Simulation summary

Within PET-OMat-S (machine-learned potential), Zr$_8$Ir$_5$RhNi$_2$ in Cm, monoclinic (remark: without LO-TO splitting) is found to have a maximum zone-center phonon frequency (no LO-TO splitting) of 215 cm-1.
CdLa$_2$MnO$_6$ in R3, rhombohedral (ordered, space group R3, 57% unlike pairs) was studied in GGA-PBEsol, where its net spin moment equals 0.30 μB/atom.
Sb2AlP2As in I4/mmm was studied in PET-OMAD-S (machine-learned potential), where its minimum optical phonon frequency ω$_{min}$ at the Γ point (imaginary modes negative) equals -103.2 cm-1.
Within SCAN+rVV10, TaVCo$_2$ in P2$_1$/m, monoclinic is found to have a D(E) averaged from about 0.2 eV below to about 0.2 eV above E$_F$ of 0.556 states/eV per atom.
Within GGA-PBEsol, Pb$_3$Zn$_2$Te$_5$ in R$\bar{3}$m, rhombohedral is found to have an enthalpy of formation of -0.25 eV/atom.
HfZr$_2$VTe$_8$ in P2/m, monoclinic was studied in HISS, where its calculated band gap equals 0.00 eV.
Within vdW-DF3-opt2, CClN in I4mm, tetragonal (at p = 6 GPa) is found to have a volume per atom of 16.5 Å3/atom. Measurements on CClN (Pmmn) at ambient pressure find a volume of 21.63 Å³/atom (diffraction).
Within HSE, LaLuS$_3$ in Pnma, orthorhombic is found to have an enthalpy of formation of -2.35 eV/atom.
Fe2B3 in Cmcm was studied in r²SCAN, where its net spin moment equals 0.82 μB/atom.
Within GGA-PBEsol, Sc$_3$GaAl$_2$N$_6$ in Cm, monoclinic (under uniaxial strain of +1.6% in the [001] direction, other dimensions fixed) is found to have a reciprocal of the direction-averaged inverse hole effective mass of 0.571 m0, an E$_{strain}$ of 2.803 meV atom⁻¹ and a tension-positive uniaxial stress of 4.868 GPa.
ordered ZnS$_{0.5}$Se$_{0.25}$Te$_{0.25}$ in Ama2, orthorhombic was studied in AK13, where its electron effective mass m* equals 0.27 m0.
SrGeBr6 in Fm-3m was studied in MS2, where its calculated lowest direct band-gap energy E$_{dir}$ equals 0.747 eV.
zeta′-Au$_5$Sn was studied in r²SCAN, where its lattice parameter a equals 5.130 Å, its lattice parameter c equals 14.52 Å, its mass density equals 16.61 g cm⁻³, its average nearest-neighbor distance equals 2.930 Å, its shortest Au–neighbor distance in the first coordination shell equals 2.919 Å and its longest Au bond length in the first coordination shell equals 2.989 Å. In the lab, it shows a = 5.092, c = 14.333 Å (diffraction) and a density of 17.08 g/cm³ (ζ', hcp).
Within PET-OMAD-S (machine-learned potential), BaAg2SiSe2Te2 in Fmm2 is found to have a volume per atom of 28.0 Å3/atom.
Within rev-vdW-DF2, HfS3 in P21/m (+1% uniaxial strain along [010]) is found to have a calculated lowest direct band-gap energy E$_{dir}$ of 1.233 eV. Measurements on HfS3 (monoclinic ZrSe3-type, P21/m) find a smallest direct gap of 2.3 eV (nanostructure, UV-vis-NIR absorption).
Within optPBE-vdW, PtNi$_2$Ge$_4$ in R$\bar{3}$m, rhombohedral (under biaxial strain of -1.2% in the (0001) plane) is found to have a D(E) averaged from about 0.2 eV below to about 0.2 eV above E$_F$ of 0.385 states/eV per atom, an E$_{strain}$ of 3.469 meV atom⁻¹ and a mean biaxial stress (tension positive) of -2.795 GPa.
NbMoN2 in R-3m (at 6 GPa) was studied in GGA-PBEsol, where its D(E) averaged from about 0.2 eV below to about 0.2 eV above E$_F$ equals 0.624 states/eV per atom and its average v$_F$ equals 5.650 10⁵ m/s.
PbHgSSe in Cm was studied in HSE, where its calculated band gap equals 0.55 eV.
MnAgF6 in R-3 (on the lattice of ReAgF6) was studied in LDA, where its net spin moment equals 0.25 μB/atom.
strontium orthostannate in Fddd, orthorhombic was studied in GGA-PBEsol, where its volume per atom equals 17.3 Å3/atom.
Ga$_2$Al$_4$N$_3$P$_3$ in Cm, monoclinic (under biaxial strain of -1% in the (100) plane) was studied in PET-OMAD-S (machine-learned potential), where its E$_{strain}$ equals 2.247 meV atom⁻¹ and its mean biaxial stress (tension positive) equals -2.360 GPa.
LuScNb2Si2 in Ima2 was studied in OFR2 (remark: doubtful: it includes the strain energy of another functional's geometry), where its enthalpy of formation equals -0.65 eV/atom.
alpha-CO in P213 was studied in PET-MAD-S 1.6+D3(BJ) (machine-learned potential), where its B$_0$ equals 3 GPa. In the lab, CO (P63/mmc) shows a bulk modulus of 1.338 GPa (single crystal, 67.6 K, adiabatic).
SbAs$_3$Se$_6$ in P2$_1$/m, monoclinic was studied in PET-OMAD-S+D3(BJ) (machine-learned potential) (remark: without LO-TO splitting), where its maximum zone-center phonon frequency (no LO-TO splitting) equals 238 cm-1.